Computed values

At the DFT (r2SCAN) level, Ga$_{2}$Y (P6/mmm) shows an energy of formation of -0.77 eV/atom. Measurements on Ga2Y (P6/mmm) find a formation enthalpy of -204 kJ/mol (give or take 0.024, by direct synthesis calorimetry).